DFT results

According to DFT-PBEsol, Al1 Ca1 H1 Si1 (space group P3m1, no. 156) (biaxially strained by -2% in the (0001) plane) has an atomic volume of 16.4 Å³ per atom.
At the DFT-PBEsol level, InSc2N3 (space group P3m1) shows an atomic volume of 14.6 Å³ per atom.
According to DFT-PBEsol, hexagonal NiTe has an atomic volume of 17.7 Å³ per atom. In the lab, NiTe (P63/mmc) shows a volume of 18.15 Å³/atom (diffraction).
At the DFT-PBEsol level, Ca1 Pt5 (space group P6/mmm, no. 191) shows an atomic volume of 17.8 Å³ per atom.
At the DFT-r2SCAN level, I1 In1 (space group Cmcm, no. 63) shows an atomic volume of 37.8 Å³ per atom. Experimentally, it has a volume of 37.35 Å³/atom (diffraction).
At the AM05 level, Au1 Ge1 Sc1 (space group P6_3mc, no. 186) (biaxially strained by -1.5% in the (0001) plane) shows an atomic volume of 17.9 Å³ per atom. Measurements on unstrained Au1 Ge1 Sc1 (P63mc) find a volume of 18.34 Å³/atom (diffraction).
According to PET-MAD-S 1.6 (machine-learned potential), MgGeN2 (space group R3m) (-2.4% biaxial strain in the (0001) plane) has an atomic volume of 11.5 Å³ per atom.
At the DFT-PBEsol level, antifluorite Li2Se shows an atomic volume of 17.5 Å³ per atom. Experiment gives it a volume of 18.05 Å³/atom (diffraction).